{"compound": "AlB2-type ZrB2", "space_group": "P6/mmm", "method": "r2SCAN+D4", "formation enthalpy [eV/atom]": -1.1, "experiment": "formation enthalpy = -73.8 kcal/mol (298 K)"}
{"compound": "HoRh", "space_group": "Pm-3m", "method": "r2SCAN0", "formation enthalpy [eV/atom]": -1.2, "experiment": "formation enthalpy = -174 kJ/mol (298 K, high temperature calorimetry)"}
{"compound": "Sr2AlNbO6", "space_group": "Fm-3m", "method": "r2SCAN+D3", "formation enthalpy [eV/atom]": -3.3}
{"compound": "2-manganese tetraphosphide", "space_group": "#2", "method": "r2SCANh", "formation enthalpy [eV/atom]": -0.2}
{"compound": "C1b MnNiSb", "method": "MS2", "formation enthalpy [eV/atom]": -0.3}
{"compound": "wurtzite magnesium telluride", "method": "r2SCAN", "formation enthalpy [eV/atom]": -1.1, "experiment": "formation enthalpy = -208 kJ/mol (wurtzite (B4), 298 K)"}
{"compound": "tetragonal sodium thiophosphate", "space_group": "#114", "method": "BLYP", "formation enthalpy [eV/atom]": -0.9}
{"compound": "yttrium nickel borocarbide (YNi2B2C)", "space_group": "#139", "method": "PBE+D3", "formation enthalpy [eV/atom]": -0.5}
{"compound": "Ba2BiInS5", "space_group": "#36", "method": "BEEF-vdW", "formation enthalpy [eV/atom]": -1.3}
{"compound": "Ba3Bi2TeO9", "space_group": "#165", "method": "vdW-DF-cx", "formation enthalpy [eV/atom]": -2.1}
{"compound": "antimony arsenide (SbAs)", "space_group": "#160", "method": "revPBE+D3", "formation enthalpy [eV/atom]": 0.0}
{"compound": "potassium hexaboride (KB6)", "space_group": "#221", "method": "r2SCAN", "formation enthalpy [eV/atom]": -0.1}
{"compound": "zirconium tungstate (ZrW2O8)", "space_group": "#198", "method": "r2SCAN, corrected for spin-orbit coupling", "formation enthalpy [eV/atom]": -2.6}
{"compound": "Cs2In2(Te4O10)(TeO3)2", "space_group": "P-1", "method": "optB86b-vdW", "formation enthalpy [eV/atom]": -1.4}
{"compound": "wolframite-type manganese molybdate", "space_group": "#13", "method": "HSE06", "formation enthalpy [eV/atom]": -2.0, "experiment": "MnMoO4 (C2/m): formation enthalpy = -1190 kJ/mol, or -2.06 eV/atom (298 K, thermochemical tables)"}
{"compound": "Zn3P2S8", "space_group": "#118", "method": "vdW-DF3-opt2", "formation enthalpy [eV/atom]": -0.5}
{"compound": "C14 YOs2", "space_group": "P63/mmc", "method": "MACE-MPA-0 (a learned potential that was trained on PBE), at its own relaxed structure and not DFT's", "formation enthalpy [eV/atom]": -0.3, "experiment": "formation enthalpy = -74.4 kJ/mol (powder, direct synthesis calorimetry at 1473 K)"}
{"compound": "BaNd2Ti3O10", "space_group": "#11", "method": "LDA", "remark": "it relaxed far from the starting structure", "formation enthalpy [eV/atom]": -3.6}
{"compound": "wulfenite (lead molybdate)", "space_group": "#88", "method": "r2SCAN", "formation enthalpy [eV/atom]": -2.0, "experiment": "formation enthalpy = -1051.9 kJ/mol, or -1.817 eV/atom (wulfenite, 298.15 K)"}
{"compound": "Li2CdGeS4", "space_group": "Pmn21", "method": "vdW-DF-cx", "formation enthalpy [eV/atom]": -0.9}
{"compound": "Mg7Si4O14(OH)2", "space_group": "#5", "method": "r2SCAN+D3", "formation enthalpy [eV/atom]": -2.9}
{"compound": "Pd3Pb", "space_group": "#221", "method": "optB88-vdW", "formation enthalpy [eV/atom]": -0.3, "experiment": "formation enthalpy = -118 kJ/mol, or -0.307 eV per atom (give or take 0.032, by direct synthesis calorimetry)"}
{"compound": "NaCl-type lanthanum monosulfide", "method": "PBEsol", "formation enthalpy [eV/atom]": -2.2, "experiment": "formation enthalpy = -464.42 kJ/mol (298 K)"}
{"compound": "platinum(II) sulfide (PtS)", "space_group": "#131", "method": "optB88-vdW", "formation enthalpy [eV/atom]": -0.4, "experiment": "formation enthalpy = -81.6 kJ/mol (cooperite)"}